Calculated properties

At the r²SCAN+U level, triclinic Mo2CrCuO8 [P-1, triclinic] shows a largest atomic moment of 2.37 μB, a magnetisation of 0.00 T and a lead of parallel spins over the best other order of -4 meV per magnetic atom.
According to r²SCAN, tetragonal PtFe2 [I4/mmm, tetragonal] has a largest atomic moment of 3.06 μB, a magnetisation of 1.89 T, a size of the spin polarisation at Fermi level of 73 % and a lead of parallel spins over the best other order of 14 meV per magnetic atom.
At the r²SCAN+rVV10 level, trigonal CrGa2Se4 [P-3m1, trigonal] (remark: the magnetic order is undecided) shows a largest atomic moment of 3.47 μB, a magnetisation of 0.27 T, a size of the spin polarisation at Fermi level of 71 % and a lead of parallel spins over the best other order of 2 meV per magnetic atom.
According to r²SCAN, trigonal Ti5CuBiSr3Ba2O18 [P3, trigonal] (remark: the magnetic order is undecided) has a largest atomic moment of 1.02 μB, a magnetisation of 0.06 T and a lead of parallel spins over the best other order of -0.1 meV per magnetic atom.
According to r²SCAN+rVV10, orthorhombic GeNb2Mo2S8 [Imm2, orthorhombic] has a largest atomic moment of 0.29 μB, a magnetisation of 0.00 T and a lead of parallel spins over the best other order of -6 meV per magnetic atom.
At the r²SCAN level, hexagonal HfCo2Si [P63/mmc, hexagonal] shows a largest atomic moment of 0.76 μB, a magnetisation of 0.00 T and a size of the spin polarisation at Fermi level of 0.00 %.
According to r²SCAN, KBa6Sr8Gd(O2)16 [P1] (remark: the magnetic order is undecided) has a largest atomic moment of 6.86 μB, a magnetisation of 0.11 T and a lead of parallel spins over the best other order of 0.0 meV per magnetic atom.
At the r²SCAN level, triclinic Sr5Ru8O28 [P-1, triclinic] shows a largest atomic moment of 1.41 μB, a magnetisation of 0.00 T and a lead of parallel spins over the best other order of -199 meV per magnetic atom.
According to r²SCAN, orthorhombic Fe11Mn9Ge12 [Amm2, orthorhombic] has a largest atomic moment of 3.47 μB, a magnetisation of 1.49 T, a size of the spin polarisation at Fermi level of 32 % and a lead of parallel spins over the best other order of 13 meV per magnetic atom.
At the r²SCAN level, orthorhombic BiMn2Te [Pmma, orthorhombic] shows a largest atomic moment of 4.25 μB, a magnetisation of 0.00 T, a size of the spin polarisation at Fermi level of 0.00 % and a lead of parallel spins over the best other order of -9.5 meV per magnetic atom.
At the r²SCAN+rVV10 level, Zn23TiSe24 [P3m1] (remark: the magnetic order is undecided) shows a largest atomic moment of 1.43 μB and a magnetisation of 0.02 T.
At the r²SCAN level, triclinic Ta2Ti2Sc9C11 [P-1, triclinic] (remark: the magnetic order is undecided) shows a largest atomic moment of 0.05 μB, a magnetisation of 0.04 T and a size of the spin polarisation at Fermi level of 99 %.
At the r²SCAN level, trigonal W3NaC2N2 [P-3m1, trigonal] (remark: the magnetic order is undecided) shows a largest atomic moment of 0.21 μB, a magnetisation of 0.00 T, a size of the spin polarisation at Fermi level of 0.00 % and a lead of parallel spins over the best other order of -3 meV per magnetic atom.
According to r²SCAN+U, orthorhombic Cr2Ni5O8 [Immm, orthorhombic] has a largest atomic moment of 2.53 μB, a magnetisation of 0.16 T and a lead of parallel spins over the best other order of -71 meV per magnetic atom.
According to r²SCAN+U, monoclinic Ti9Al2Ni4O25 [P21/m, monoclinic] has a largest atomic moment of 1.67 μB, a magnetisation of 0.00 T and a lead of parallel spins over the best other order of -2 meV per magnetic atom.
At the r²SCAN level, trigonal NbAl35N36 [P3m1, trigonal] (remark: the magnetic order is undecided) shows a largest atomic moment of 0.80 μB, a magnetisation of 0.03 T and a lead of parallel spins over the best other order of 0.0 meV per magnetic atom.
According to r²SCAN, orthorhombic Zr4Mg3Si2 [Amm2, orthorhombic] has a largest atomic moment of 0.27 μB, a magnetisation of 0.00 T, a size of the spin polarisation at Fermi level of 0.00 % and a lead of parallel spins over the best other order of -7 meV per magnetic atom.
At the r²SCAN+U+rVV10 level, triclinic Mn4As3O11H5 [P-1, triclinic] (remark: the magnetic order is undecided) shows a largest atomic moment of 4.26 μB, a magnetisation of 0.00 T and a lead of parallel spins over the best other order of -5 meV per magnetic atom.
According to r²SCAN, tetragonal AlCo4Mn3 [I4/mmm, tetragonal] has a largest atomic moment of 3.01 μB, a magnetisation of 1.54 T, a size of the spin polarisation at Fermi level of 89 % and a lead of parallel spins over the best other order of 95 meV per magnetic atom.
At the r²SCAN+U level, rhombohedral PtNiO3 [R-3, rhombohedral] shows a largest atomic moment of 1.66 μB, a magnetisation of 0.00 T and a lead of parallel spins over the best other order of -4 meV per magnetic atom.
At the r²SCAN level, Li31MnO8SCl15 [P4mm] (remark: the magnetic order is undecided) shows a largest atomic moment of 3.93 μB, a magnetisation of 0.08 T and a lead of parallel spins over the best other order of 0.0 meV per magnetic atom.
According to HSE, orthorhombic CdCuGeO4 [Pnma, orthorhombic] has a largest atomic moment of 0.77 μB, a magnetisation of 0.00 T and a lead of parallel spins over the best other order of -1 meV per magnetic atom.
According to r²SCAN, BaCaZn [P-3m1] (remark: the magnetic order is undecided) has a largest atomic moment of 0.09 μB, a magnetisation of 0.02 T and a size of the spin polarisation at Fermi level of 30 %.
According to r²SCAN, cubic Ni3TeO6 [Ia-3, cubic] has a largest atomic moment of 1.63 μB, a magnetisation of 0.00 T and a lead of parallel spins over the best other order of -8 meV per magnetic atom. In the lab, Ni3TeO6 (R3) shows an ordered moment of 2.03 μB (for Ni, neutron powder diffraction).